Calculated properties

hybrid DFT (HSE06) run on trigonal In2O (P-3m1, trigonal) finished: computed Eg = 0.00 eV
DFT (LDA) run on monoclinic HgMg2Te4Zn (Cm, monoclinic) finished: hole effective mass (harmonic mean over directions) = 0.280 mₑ
DFT (PBEsol) run on orthorhombic Au3W (Pmmn, orthorhombic), +1.5% uniaxial strain along [010] finished: D(E) averaged from about 0.2 eV below to about 0.2 eV above EF = 1.072 states/eV per atom, total energy per atom referenced to zero strain = 1.446 meV per atom, uniaxial stress (tension positive) = 1.832 GPa
SevenNet-0 (machine-learned potential) run on tetragonal CaCo8Sn4Sr (I422, tetragonal) finished: ΔHf = -0.12 eV atom⁻¹
EAM (force field) run on TiWPt2Al4 (Pmm2) finished: cell volume per atom = 16.3 Å3/atom
hybrid DFT (HSE06) run on SrY2H8 (P4/mmm) finished: ΔHf = -0.48 eV atom⁻¹
hybrid DFT (HSE06) run on monoclinic Bi2Pt (C2/m, monoclinic) finished: ΔHf = -0.30 eV atom⁻¹
DFT (PBEsol) run on tetragonal Hf3O8Zr (P-4m2, tetragonal), -1% biaxial strain in the (110) plane finished: total energy per atom referenced to zero strain = 3.435 meV per atom, avg. in-plane stress (+ = tension) = -4.749 GPa
QSGW run on orthorhombic HgLi2S2Se2Sn (Fmm2, orthorhombic) finished: computed min. direct gap = 2.651 eV
GAM run on Ni7Sn (P-6m2) finished: D(E) averaged from about 0.2 eV below to about 0.2 eV above EF = 1.633 states/eV per atom, DOS spin polarization near EF = -73.88 %, maximum site-projected spin moment = 0.783 Bohr magnetons
DFT (r2SCAN) run on orthorhombic Fe3MnNiPt (Pmm2, orthorhombic) finished: D(E) averaged from about 0.2 eV below to about 0.2 eV above EF = 0.446 states/eV per atom, DOS spin polarization near EF = -37.53 %, maximum site-projected spin moment = 3.618 Bohr magnetons
MACE-MPA-0 (machine-learned potential) run on rhombohedral AgCl (R3m, rhombohedral) finished: C44 = 2.26 GPa, ν (Hill average) = 0.459, longitudinal wave velocity of the polycrystalline aggregate = 2.864 km s⁻¹, S-wave velocity of the polycrystalline material = 0.787 km s⁻¹, elastic-constant Debye temperature TD = 87.90 K; vs experiment: AgCl (Fm-3m): Poisson's ratio 0.414 (isotropic average of measured elastic constants), Debye temperature 180 K; AgCl (rock salt, Fm-3m): longitudinal speed of sound 3.132 km/s (293 K, Hill average of single-crystal constants, ultrasonic pulse), transverse speed of sound 1.194 km/s (293 K, Hill average of single-crystal constants, ultrasonic pulse)
hybrid DFT (HSE06) run on tetragonal Li2MnSe4Si (I-42m, tetragonal), +0.75% biaxial strain in the (001) plane finished: total magnetic moment per atom = 0.62 Bohr magnetons per atom
WC run on rhombohedral As4Ga4SZn (R3m, rhombohedral) (remark: doubtful: it includes the strain energy of another functional's geometry) finished: ΔHf = -0.40 eV atom⁻¹
DFT (PBEsol) run on monoclinic Co2Hf3Mn2 (C2/m, monoclinic) finished: ΔHf = 0.06 eV atom⁻¹
DFT (PBEsol) run on rhombohedral AlO6ScY2 (R-3, rhombohedral) finished: bulk modulus = 155 GPa
DSH run on vacancy-ordered double perovskite Cl6Cs2Pt, +1.6% uniaxial strain along [110], other dimensions held finished: computed Eg = 5.17 eV; vs experiment: unstrained Cl6Cs2Pt (Fm-3m): optical gap 2.16 eV (powder)
DFT (r2SCAN) run on Co6PtGe4 (P3m1) finished: D(E) averaged from about 0.4 eV below to about 0.4 eV above EF = 0.698 states/eV per atom, DOS spin polarization near EF = -40.68 %, maximum site-projected spin moment = 1.875 Bohr magnetons
DFT (r2SCAN) run on trigonal O6Pd2Ti (P-31m, trigonal), on the lattice of ZrPd2O6 finished: computed Eg = 0.94 eV
HISS run on YRuPO (P4/nmm), +1% biaxial strain in the (001) plane, other dimensions held finished: D(E) averaged from about 0.2 eV below to about 0.2 eV above EF = 0.224 states/eV per atom
DFT (LDA) run on CH3F (P21/c) (remark: doubtful) finished: hole effective mass (harmonic mean over directions) = 2.759 mₑ
DFT (PBEsol) run on Nb2CrB6 (P6/mmm), on the lattice of V2CrB6 finished: D(E) averaged from about 0.2 eV below to about 0.2 eV above EF = 0.306 states/eV per atom, DOS spin polarization near EF = -0.03 %, maximum site-projected spin moment = 1.039 Bohr magnetons, magnetocrystalline anisotropy energy E_MCA (positive favors an easy axis) = -0.002 meV per atom, uniaxial magnetocrystalline anisotropy constant Ku (positive for easy axis) = -0.032 MJ/m³, M_orb for the most magnetic atomic species = -0.002 Bohr magnetons
DFT (r2SCAN) run on tetragonal AgCdInSe4Si (I-4, tetragonal) (remark: without LO-TO splitting) finished: highest phonon wavenumber at q = 0 (without LO–TO splitting) = 217 cm-1
AM05 run on cubic CdCsF6NiRb (F-43m, cubic), spins alternating (111) planes (remark: doubtful: it includes the strain energy of another functional's geometry) finished: total energy relative to the FM-initialised calculation = -14.00 meV per Ni atom
DFT (r2SCAN) run on orthorhombic Cd2Pb2SSe2Te (Amm2, orthorhombic) (remark: doubtful) finished: hole effective mass (harmonic mean over directions) = 0.665 mₑ
DFT (r2SCAN) run on tetragonal In3Ti4V (I4/mmm, tetragonal) finished: D(E) averaged from about 0.2 eV below to about 0.2 eV above EF = 0.560 states/eV per atom, isotropic shear modulus μ (Hill approximation) = 42.41 GPa, Hill-averaged Young's modulus = 113.6 GPa, C11 = 207.2 GPa, C12 = 40.88 GPa, C13 = 107.9 GPa
PBE0 run on tetragonal Se2Sr2Te (I4/mmm, tetragonal) finished: computed min. direct gap = 2.776 eV, median energy of optical transitions = 5.694 eV
AM05 run on NbCo5 (Cmmm), spins ferromagnetic finished: D(E) averaged from about 0.4 eV below to about 0.4 eV above EF = 1.215 states/eV per atom, DOS spin polarization near EF = -27.50 %, maximum site-projected spin moment = 1.137 Bohr magnetons
DFT (LDA) run on Ti2FeN (P63/mmc) finished: D(E) averaged from about 0.2 eV below to about 0.2 eV above EF = 0.567 states/eV per atom, maximum site-projected spin moment = 0.000 Bohr magnetons, DOS spin polarization near EF = 7.58 %
RPA@r2SCAN run on hexagonal MoTe2 (P63mc, hexagonal) finished: ΔHf = -0.16 eV atom⁻¹; vs experiment: MoTe2 (P21/m): formation enthalpy -84 kJ/mol (powder, 298.15 K, quoted from O'Hare and Hope)
DFT (PBEsol) run on rhombohedral Cr2MnPbSe6 (R3, rhombohedral) finished: ΔHf = -0.36 eV atom⁻¹
DFT (r2SCAN) run on In3Al2As2Sb3 (Cm), +1% biaxial strain in the (001) plane finished: cell volume per atom = 30.3 Å3/atom